DFT results

| Formula | Symmetry | Case | experimental value | Theory | Remark | Result |
|---|---|---|---|---|---|---|
| TiSiC₂ | P4̄m2, #115 | - | - | r2SCAN | - | direction-averaged hole mass mh (harmonic mean) 1.234 mₑ |
| elemental gallium (Ga) | Cmce, #64 | - | highest zone-centre phonon 246 cm⁻¹ (Raman scattering) | PBEsol | without LO-TO splitting | highest phonon wavenumber at q = 0 (without LO–TO splitting) 236 cm-1 |
| GaBP2 | P3m1 | - | - | PBE | without LO-TO splitting | highest phonon wavenumber at q = 0 (without LO–TO splitting) 695 cm-1 |
| fcc copper | - | at 6 GPa | Cu (Fm-3m) at ambient pressure: shear modulus 48 GPa (polycrystal, 293 K), C11 176 GPa (single crystal, 0 K); Cu (cubic, Fm-3m) at ambient pressure: C12 121.4 GPa (single crystal, 298 K); Cu (fcc, Fm-3m) at ambient pressure: Young's modulus 130 GPa | PBEsol | - | DOS within ~0.2 eV of EF 0.290 states/eV per atom; Fermi-surface average of vF 11.06 10⁵ m/s; Voigt–Reuss–Hill shear modulus 66.39 GPa; VRH Young's modulus 178.8 GPa; C11 238.9 GPa; C12 172.5 GPa |
| rock-salt MgSe | Fm-3m | - | - | PBEsol | - | static εr 17.2 |
| BaGaSiH | P3m1, #156 | - | volume 21.11 Å³/atom (diffraction) | PET-OMAD-S (machine-learned potential) | - | V/N 20.0 Å³/atom |
| GeSi₃ | P4̄m2, #115 | -2.4% biaxial strain in the (001) plane | - | PBEsol | - | compression modulus 99 GPa |
| lithium borocarbide (LiBC) | P6₃/mmc, #194 | at 12 GPa | - | PBE+D3 | - | V/N 6.9 Å³/atom |